aluminum antimonide, biaxially strained by +4.5% in the (111) plane
functional: PBEsol
remark: without LO-TO splitting
highest Γ-point phonon frequency: 302 cm⁻¹
experiment: unstrained AlSb (F-43m): highest zone-centre phonon = 319 cm⁻¹ (infrared reststrahlen reflectivity)

monoclinic Mo1 Re1 Se4 (Cm, no. 8), ε_[100] = -3.6%, uniaxial
functional: rev-vdW-DF2
maximum first-shell Re–neighbour separation r_max: 2.546 Å
average transverse strain: 0.573 %

gallium(III) arsenide
functional: HSE06+D3(BJ)
calculated Eg (direct): 1.056 eV
experiment: band gap = 1.4 eV (cubic, 298 K)

Hf1 O1 Se1, two-dimensional structure, isotropic in-plane strain of +0.5%
functional: PBEsol
remark: doubtful
E_vac − E_VBM: 3.63 eV

rhombohedral Cu1 Ga1 In1 O4 (R3m, no. 160), ε_[11-20] = +0.75%, uniaxial
functional: PBE
average transverse strain: -0.303 %

monoclinic ordered AlP0.75As0.25 (Cm, no. 8)
functional: HSE06@PBE
calculated Eg (direct): 2.428 eV

cubic O6 Ru1 Sn1 Sr2 (Fm-3m, no. 225)
functional: MACE-MPA-0 (machine-learned potential)
shear modulus (VRH average): 69.91 GPa
Young's modulus E in the Hill approximation: 180.7 GPa
c11: 257.0 GPa
c12: 88.78 GPa
c44: 61.77 GPa
isotropic Poisson ratio (VRH): 0.292

monoclinic O6 Si2 Sn1 (C2, no. 5), at 6 gigapascals
functional: HSE06@PBE
calculated E_gap: 5.33 eV

tetragonal F1 H2 Sc1 (P4/mmm, no. 123)
functional: PET-MAD-S 1.6 (machine-learned potential)
c44: 15.66 GPa
isotropic Poisson ratio (VRH): 0.295
vL (polycrystal): 7.229 km/s
polycrystalline shear wave velocity: 3.899 km/s
elastic-constant Debye temperature TD: 522.4 K

tetragonal ordered Sn0.5Si0.5C (P-4m2, no. 115), biaxially strained by +1.5% in the (110) plane
functional: GW (G0W0 from PBE)
calculated E_gap: 1.44 eV

monoclinic lithium tantalate (P21/c, no. 14)
functional: PET-MAD-S 1.6 (machine-learned potential)
remark: without LO-TO splitting
highest Γ-point phonon frequency: 901 cm⁻¹

hexagonal K1 P1 Zn1 (P63/mmc, no. 194), biaxially strained by +1% in the (0001) plane
functional: PET-OMat-S+D3(BJ) (machine-learned potential)
strain energy: 2.225 meV/atom
mean in-plane normal stress in the tension-positive convention: 1.508 GPa